Simulation summary

Calculations on a 2D form of Mo₃ReS₁₀Ta (Cm) (2 monolayers) with HSE06+D3(BJ) yield a calculated Eg^dir of 1.163 eV. Calculations on the (010) surface of BaHOCl (Pnma) (9.5 Å film) with r²SCAN yield a calculated Eg^dir of 5.239 eV. With HSE06, we obtain for a (101)-oriented Br₄Cu₂Zn surface (I4̄2m) (14.9 Å thick film) a calculated Eg^dir of 3.130 eV. With HISS, we obtain for a (112̄0)-oriented O₃SrTi surface (R3̄) (8.0 Å thick film) a calculated Eg^dir of 6.026 eV. In the lab, bulk O3SrTi (perovskite, Pm-3m) shows a smallest direct gap of 3.75 eV (ellipsometry). With HSE06, we obtain for the (110) surface of Na3BrI2 (I4/mmm) (12.6 Å film) a calculated Eg^dir of 4.850 eV. Calculations on ordered Cd₀.₅Zn₀.₅Se (Pmn2₁) with HSE06 yield a calculated Eg^dir of 1.806 eV. In experiments on Cd0.5Zn0.5Se (alloy, F-43m), the band gap is 2.1 eV (experimental value quoted from Adachi's 2009 compilation). Calculations on a (100)-oriented AlAsB₂P₂ surface (C2) (5.1 Å thick film) with vdW-DF3-opt1 yield a calculated Eg^dir of 0.186 eV. Calculations on a (010)-oriented FLaO₄Te surface (C2/m) (7.6 Å thick film) with HSE06 yield a calculated Eg^dir of 5.106 eV. Calculations on a (112̄0)-oriented HgIn₄P₄S surface (R3m) (6.2 Å thick film) with HSE06 yield a calculated Eg^dir of 1.675 eV. With HSE06@PBE, we obtain for a 2D form of BiI₂S₂Sb (Pmn2₁) (2 monolayers) a calculated Eg^dir of 2.351 eV. Calculations on the (110) surface of AgBO2 (I-42d) (11.5 Å film) with GW (G0W0@r²SCAN) yield a calculated Eg^dir of 3.640 eV. With r²SCAN+D4, we obtain for LaSbO4 (C2/c) a calculated Eg^dir of 3.144 eV. Calculations on a (100)-oriented Br₂Cl₄Cs₂Te surface (I4/mmm) (3.8 Å thick film) with HSEsol yield a calculated Eg^dir of 3.551 eV. With WC, we obtain for a (010)-oriented Mg₆S₅Se surface (C2/m) (11.1 Å thick film) a calculated Eg^dir of 1.727 eV. With HSE06, we obtain for RbSnCl3 (P21/m) a calculated Eg^dir of 3.905 eV. Calculations on GaSbTe₃ (P2₁/m) with HSEsol yield a calculated Eg^dir of 0.728 eV. Calculations on a (112̄0)-oriented BaBiHMg surface (P3m1) (12.0 Å thick film) with HSE06 yield a calculated Eg^dir of 1.763 eV. With r²SCAN, we obtain for a (112̄0)-oriented CsS₂Sc surface (P6₃/mmc) (9.6 Å thick film) a calculated Eg^dir of 2.028 eV. With HSE06, we obtain for HI₂K (I4/mcm) a calculated Eg^dir of 4.699 eV. With r²SCAN, we obtain for a (100)-oriented N₂OZr₂ surface (C2/m) (9.5 Å thick film) a calculated Eg^dir of 1.785 eV. With HSE06, we obtain for a (110)-oriented F₆PbZr surface (Cmme) (9.3 Å thick film) a calculated Eg^dir of 6.801 eV. Calculations on TiRuRhAl (F-43m) with HSE06 yield a calculated Eg^dir of 0.481 eV. Calculations on the (11-20) surface of Ba2SnTe3 (P-3m1) (11.9 Å film) with HISS+SOC yield a calculated Eg^dir of 1.473 eV. Calculations on a (100)-oriented Ac₂MgO₄ surface (I4/mmm) (3.9 Å thick film) with HISS yield a calculated Eg^dir of 4.259 eV. With r²SCAN, we obtain for a (010)-oriented BeHg₄Te₅ surface (Cm) (4.5 Å thick film) a calculated Eg^dir of 1.782 eV. With HISS+SOC, we obtain for ordered Al₀.₈Ga₀.₂P₀.₆As₀.₄ (Cm) a calculated Eg^dir of 2.186 eV. With HSE06, we obtain for a (112̄0)-oriented ordered In₀.₈Ga₀.₂As surface (R3m) (8.5 Å thick film) a calculated Eg^dir of 1.532 eV. As measured, In0.8Ga0.2As (alloy, F-43m) has a band gap of 0.51 eV (film, 300 K, direct; epitaxial single crystal on (100) GaAs, n = 1e17-1e18 cm-3, electroreflectance). Calculations on a (001)-oriented Al₂MoO₆ surface (P4₂/mnm) (4.3 Å thick film) with WC yield a calculated Eg^dir of 2.026 eV. Calculations on the (110) surface of In2TeS (Pmn21) (15.6 Å film) with HSE06 yield a calculated Eg^dir of 1.658 eV. With HSE06, we obtain for AgO₂Tl (R3̄m) (remark: doubtful) a calculated Eg^dir of 0.739 eV. Calculations on a (100)-oriented Li₃NbO₄ surface (I4/mmm) (6.1 Å thick film) with optB88-vdW yield a calculated Eg^dir of 1.946 eV. Calculations on the (11-20) surface of KGeO6I (P312) (7.6 Å film) with r²SCAN+rVV10 yield a calculated Eg^dir of 1.371 eV.